Calculations on zinc-blende indium phosphide (F-43m) with DFT (LDA) yield a V/N of 25.1 Å³/atom. In experiments on it, the volume is 25.27 Å³/atom (diffraction).
Calculations on a sheet of ReNbS2Te2 (+2.4% biaxial strain in its plane) with DFT-PBE yield an E$_{strain}$ of 13.93 meV atom⁻¹ and a mean in-plane 2D stress (positive = tensile) of 2.670 N/m.
With DFT-PBE, we obtain for CaBaTi2O6 (Pmm2) a V/N of 13.1 Å³/atom.
Calculations on Ag$_2$InGaTe$_4$ (Aem2) with DFT-PBE yield a mass per unit volume of 5.636 g cm⁻³, a ⟨d$_{NN}$⟩ of 2.726 angstrom, a lattice parameter a of 9.117 angstrom, a length of lattice vector b of 9.140 angstrom and a cell parameter along the c axis of 12.88 angstrom.
With AM05, we obtain for HfW$_2$N$_3$ (P-3m1) a V/N of 10.3 Å³/atom.
Calculations on a freestanding sheet of ordered MoS$_{1.5}$Se$_{0.5}$ with BLYP (remark: doubtful) yield a VBM depth below vacuum of 5.74 eV.
With rev-vdW-DF2, we obtain for MoW$_3$S$_6$Se$_2$ (Cm) (-1.6% uniaxial strain along [001]) a computed energy band gap of 0.78 eV.
With DFT (LDA), we obtain for γ-silicon nitride (Fd-3m) a computed energy band gap of 3.26 eV. As measured, it has a band gap of 5.05 eV.
With DFT (LDA), we obtain for AgSbPCl (Amm2) a near-Fermi-level density of states (DOS, window half-width ≈ 0.2 eV) of 0.196 states/eV per atom.
Calculations on InGaAlAs3 (P3m1) (+1.5% uniaxial strain along [11-20], other dimensions held) with SevenNet-0 (machine-learned potential) yield a lowest optical-branch frequency at the BZ center (negative for an imaginary mode) of 43.88 cm-1.
Calculations on BaSrRuTiO6 (P42/mmc) with DFT (r2SCAN) yield a spin polarisation in the vicinity of the Fermi level of -74.78 %.
With DFT-PBEsol, we obtain for B2 NiMn (at 15 GPa) a lattice parameter a of 2.802 angstrom, a mass per unit volume of 8.575 g cm⁻³, a ⟨d$_{NN}$⟩ of 2.427 angstrom, a shortest Mn–X distance (X in the first shell) of 2.427 angstrom, a maximum first-shell bond length around manganese of 2.427 angstrom and a volume change of -6.967 %. As measured, NiMn (Pm-3m) at ambient pressure has a = 2.98 Å (diffraction).
Calculations on Ga$_2$PBr (P-6m2) with rev-vdW-DF2 yield an electron effective mass m* of 0.73 m₀.
With r2SCAN+rVV10, we obtain for HgFeAl4Se8 (F-43m) (lattice fixed to that of HgFeAl4S8) a net magnetic moment μ of 0.29 Bohr magnetons per atom.
Calculations on SrCaCo$_4$As$_4$ (C2/m) with DFT-PBEsol yield a net magnetic moment μ of 0.25 Bohr magnetons per atom.
With PBE+D3(BJ), we obtain for rhenium ditelluride (Pnma) a ΔE$_f$ of 0.04 eV atom⁻¹.